First-principles data

dizinc stannate (space group Pbam) | GGA-PBEsol | volume per atom: 11.6 Å³ per atom
PtNiF6 (space group R-3), +0.75% equibiaxial strain in (0001) | DFT-LDA | lattice parameter along the a axis: 4.803 Å | lattice parameter c: 13.36 Å | D_calc: 6.866 g/cm^3 | average distance from each atom to its closest neighbor: 1.929 Å | shortest bond length from Ni to its first coordination sphere: 1.926 Å | longest Ni–X distance (X = first-shell neighbor): 1.926 Å [experimental value: unstrained PtNiF6 (LiSbF6 type, R-3): density = 6.35 g/cm³ (powder); unstrained PtNiF6 (R-3): a = 4.93, c = 13.68 Å (diffraction)]
ordered Sn0.125Ge0.875Se (space group Cm), +1.6% equibiaxial strain in (001) | r²SCAN+rVV10 | longest Se–X distance (X = first-shell neighbor): 2.768 Å | strain along the (001) plane normal: -0.754 %
CuPt (space group P4mm), -4.5% strain along [100], no Poisson relaxation | DFT-LDA | electronic density of states near the Fermi level (within about 0.2 eV): 0.715 states/eV per atom | tension-positive uniaxial stress: -21.91 GPa
ordered AlSe0.25S0.75 (space group Pm) | GGA-PBEsol | volume per atom: 23.5 Å³ per atom
TaTiO4 (space group Cmmm) | SevenNet-l3i5 (machine-learned potential) | volume per atom: 11.5 Å³ per atom
HfBaH6 (space group C2/m) | GGA-PBEsol | electronic density of states near the Fermi level (within about 0.2 eV): 0.019 states/eV per atom
Cd3Hg3SeTe5 (space group Cm), +2% uniaxial strain along [100], other dimensions held | Stillinger-Weber (force field) | energy difference ΔE with respect to the unstrained lattice: 2.791 meV/atom | tension-positive uniaxial stress: 1.344 GPa